Computed values

Ba$_{2}$SnS$_{4}$ [P2$_{1}$/m] by DFT-PBEsol => average high-frequency dielectric constant 5.322, direction-averaged n(0) 2.307
gamma-TiCu [P4/nmm], ε$_{biax}$ = +2.4% in the (100) plane by DFT-HSE06 => volume per atom 15 Å³/atom [lab value: unstrained TiCu (P4/nmm): volume 14.22 Å³/atom (diffraction)]
LiAgGa2S4 [I-42m] by DFT (LDA) => volume per atom 19 Å³/atom
Ba$_{2}$CaO$_{3}$ [Immm], using the Ba$_{2}$SrO$_{3}$ cell parameters by DFT-PBEsol => computed band gap 2.1 eV
VRu [P4/mmm] by HISS+SOC => volume per atom 13 Å³/atom [lab value: volume 13.55 Å³/atom (diffraction)]
Ti$_{2}$Ag$_{2}$NiCuZn$_{2}$ [P$\bar{4}$m2] by DFT-HSE06 => volume per atom 15 Å³/atom
Al5As3O3 [Pmm2] by LC-ωPBE => computed band gap 5.3 eV
MgHg$_{2}$Se$_{2}$Te [Cmc2$_{1}$] by DFT-r2SCAN => ΔE$_{f}$ -0.6 eV per atom
TiMoC [Pmn2$_{1}$] by DFT-r2SCAN (remark: doubtful) => resistivity ρ at 300 K 48 μΩ-cm
SrZnO$_{2}$ [P3$_{1}$21], using the BaZnO$_{2}$ cell parameters by BEEF-vdW => computed band gap 2.0 eV [lab value: SrZnO2 (Pnma): band gap 3.95 eV (nanostructure, optical absorption edge)]
HfRhPtAu [Pmmm] by DFT-PBEsol => elastic Debye temperature θ$_{D}$ 329.8 K
RbNa2H3 [Immm] by DFT (LDA) (remark: doubtful) => electron effective mass 0.60 m_0
Tl$_{3}$ClBr$_{2}$ [P$\bar{3}$m1] by DFT-PBEsol (remark: doubtful) => harmonic mean of the directional hole effective masses 0.369 m_0
Ba$_{2}$Tl$_{2}$O$_{5}$ [Ima2], +2.4% biaxial strain in (001), no Poisson relaxation by PET-MAD-S 1.6 (machine-learned potential) (remark: without LO-TO splitting) => top zone-centre optical mode 573 cm-1
Zr4Au3In [P4/mmm] by DFT-PBEsol => resistivity ρ at 300 K 26 μΩ-cm
ordered Zn$_{0.5}$Cd$_{0.5}$AlGaO$_{4}$ [C2/m] by DFT-HSE06 => computed band gap 3.6 eV
YSF [P4/nmm] by SevenNet-l3i5 (machine-learned potential) => volume per atom 19 Å³/atom [lab value: YSF (P63/mmc): volume 19.88 Å³/atom (diffraction)]
La$_{3}$FeSb [P4mm] by DFT-HSE06 => lowest Γ-point phonon frequency excluding acoustic modes (imaginary reported as negative) 63.73 cm-1
EuSb2O4I [P4/mmm, tetragonal] by MACE-MPA-0 (machine-learned potential) (remark: without LO-TO splitting) => top zone-centre optical mode 470 cm-1
TaVGe [I4/mmm] by optB88-vdW => N(E) within ~0.2 eV of E$_{F}$ 0.596 states/eV per atom
MnSnAl [P42/mmc] by DFT-PBEsol => net spin moment 0.5 μ_B/atom
Cs$_{2}$LiAlCl$_{6}$ [Fm$\bar{3}$m] by SCAN (remark: doubtful) => harmonic mean of the directional hole effective masses 1.556 m_0
V$_{7}$Ir [I4/mmm] by DFT-PBEsol => ΔE$_{f}$ -0.3 eV per atom
RhZn$_{2}$Al [I$\bar{4}$m2] by PET-OMat-S (machine-learned potential) => ΔE$_{f}$ -0.5 eV per atom